{"formula": "chalcopyrite ZnGeAs₂", "case": "[100] axis strained uniaxially by -2%", "xc": "r2SCAN", "strain energy per atom [meV atom⁻¹]": 2.219, "uniaxial normal stress (compression negative) [GPa]": -1.550}
{"formula": "rhombohedral LiCa₂AgI₆", "sg": "R3, no. 146", "xc": "AK13", "average electronic part of the relative permittivity": 3.482, "static refractive index n(0) averaged over directions": 1.866, "linear birefringence (e-ray index minus o-ray index)": 0.003}
{"formula": "tetragonal Hf₂W", "sg": "I4/mmm, no. 139", "xc": "PBEsol", "volume [Å³ per atom]": 19.3}
{"formula": "hexagonal Mo₃Rh₂Ni", "sg": "P-6m2, no. 187", "xc": "r2SCAN", "volume [Å³ per atom]": 14.1}
{"formula": "orthorhombic YAuNi", "sg": "Imma, no. 74", "xc": "HSE12s+SOC", "remark": "doubtful: it relaxed to a cell whose proportions differ from the given one's by over 8%", "computed VBM–CBM gap [eV]": 0.00}
{"formula": "cubic Zn₃PdCu₄", "sg": "Im-3m, no. 229", "xc": "PET-OMat-S (machine-learned potential)", "formation energy per atom [eV/atom]": -0.14}
{"formula": "tetragonal ordered RbNa₀.₅Li₀.₅Se", "sg": "P-4m2, no. 115", "xc": "PET-MAD-S 1.6 (machine-learned potential)", "remark": "without LO-TO splitting", "highest optical phonon frequency at Γ [cm-1]": 281}
{"formula": "monoclinic InGaSSe₂", "sg": "Cc, no. 9", "xc": "r2SCAN", "me* [m0]": 0.19}
{"formula": "tetragonal ZrTi₂CuO", "sg": "I4/mcm, no. 140", "case": "using the ZrTi₂PdO cell parameters", "xc": "PBEsol", "density of states N(E) averaged over approximately EF ± 0.2 eV [states/eV per atom]": 0.890}
{"formula": "tetragonal CoCuGa₂", "sg": "I-4m2, no. 119", "xc": "PET-OMat-S (machine-learned potential)", "lowest q = 0 optical phonon frequency ν_opt (minus sign if imaginary) [cm-1]": 108.3}
{"formula": "monoclinic AlInS₂Se", "sg": "Cc, no. 9", "xc": "PET-OMat-S (machine-learned potential)", "formation energy per atom [eV/atom]": -0.78}
{"formula": "LaCuGa2Al", "sg": "I-4m2", "xc": "PET-OMat-S (machine-learned potential)", "elastic stiffness constant C44 [GPa]": 52.18, "isotropic Poisson ratio (VRH)": 0.248, "longitudinal wave speed cL in a polycrystal [km s⁻¹]": 4.756, "transverse sound velocity vt of the polycrystalline aggregate [km s⁻¹]": 2.752, "θD from elastic constants [K]": 338.3}
{"formula": "trigonal RbLaSnBr₆", "sg": "P312, no. 149", "case": "biaxial ε∥ = +1%, (11-20) plane", "xc": "PET-OMat-S (machine-learned potential)", "volume [Å³ per atom]": 44.4}
{"formula": "tetragonal ZrPt₂Cu", "sg": "I4/mmm, no. 139", "xc": "r2SCAN", "remark": "without LO-TO splitting", "highest optical phonon frequency at Γ [cm-1]": 207}
{"formula": "orthorhombic Cs₃Br₂Cl", "sg": "Cmcm, no. 63", "xc": "r2SCAN+D4", "computed VBM–CBM gap [eV]": 4.95}
{"formula": "orthorhombic ordered AlP₀.₈As₀.₂", "sg": "Imm2, no. 44", "case": "at p = 8 GPa", "xc": "HSE06", "computed VBM–CBM gap [eV]": 1.95}
{"formula": "WTiC2", "sg": "P-6", "xc": "MS-PBEl", "volume [Å³ per atom]": 11.3}
{"formula": "stannite CuMn₂InSe₄", "case": "biaxial ε∥ = -0.75%, (001) plane", "xc": "HSE06", "computed VBM–CBM gap [eV]": 1.91}
{"formula": "trigonal V₂PdCuS₄", "sg": "P-3m1, no. 164", "xc": "HSE06", "density of states N(E) averaged over approximately EF ± 0.2 eV [states/eV per atom]": 0.212}
{"formula": "tetragonal MgAg₂SnSe₄", "sg": "P-42m, no. 111", "xc": "LDA", "density of states N(E) averaged over approximately EF ± 0.2 eV [states/eV per atom]": 0.121}
{"formula": "tetragonal Pt₂AuZn₃", "sg": "P4/mmm, no. 123", "case": "at p = 4.5 GPa", "xc": "PBEsol", "remark": "without LO-TO splitting", "highest optical phonon frequency at Γ [cm-1]": 224}
{"formula": "cubic Na₆OTe₂", "sg": "Fm-3m, no. 225", "xc": "PBEsol", "remark": "doubtful", "average electronic part of the relative permittivity": 6.368, "static refractive index n(0) averaged over directions": 2.523}
{"formula": "tetragonal ordered Zr₀.₅Ti₀.₅AgCuIn", "sg": "P-4m2, no. 115", "xc": "PBEsol+DMFT", "computed VBM–CBM gap [eV]": 0.00}
{"formula": "Sr3La4O9", "sg": "R3", "xc": "AM05", "remark": "doubtful: it includes the strain energy of another functional's geometry", "formation energy per atom [eV/atom]": -3.03}
{"formula": "cubic V₆PdSb", "sg": "Pm-3, no. 200", "xc": "WC", "magnetic moment [μB per atom]": 0.22}
{"formula": "rhombohedral SnB₂TiSe₆", "sg": "R-3, no. 148", "xc": "SevenNet-l3i5 (machine-learned potential)", "volume [Å³ per atom]": 24.5}
{"formula": "rhombohedral CdCN₂", "sg": "R-3m, no. 166", "case": "[11-20] axis strained uniaxially by +0.75%", "xc": "BLYP", "volume [Å³ per atom]": 14.3, "measured": "unstrained CdCN2 (R-3m): volume = 13.10 Å³/atom (diffraction)"}
{"formula": "trigonal ZrSn₃SSe₇", "sg": "P3m1, no. 156", "xc": "r2SCAN+D3(BJ)", "lowest q = 0 optical phonon frequency ν_opt (minus sign if imaginary) [cm-1]": 15.60}
{"formula": "AgSbS", "sg": "C2/m", "case": "at 3 GPa", "xc": "AM05", "lowest q = 0 optical phonon frequency ν_opt (minus sign if imaginary) [cm-1]": 42.66}
{"formula": "orthorhombic BaPbTi₂O₆", "sg": "Pmm2, no. 25", "xc": "MACE-MPA-0 (machine-learned potential)", "formation energy per atom [eV/atom]": -2.85}
{"formula": "Ge3Si7", "sg": "R3m", "xc": "r2SCAN", "mh* (harmonic average over directions) [m0]": 0.188}
{"formula": "tetragonal GdCuOSe", "sg": "P4/nmm, no. 129", "case": "[100] axis strained uniaxially by +2.25%", "xc": "MACE-MPA-0 (machine-learned potential)", "volume [Å³ per atom]": 17.4}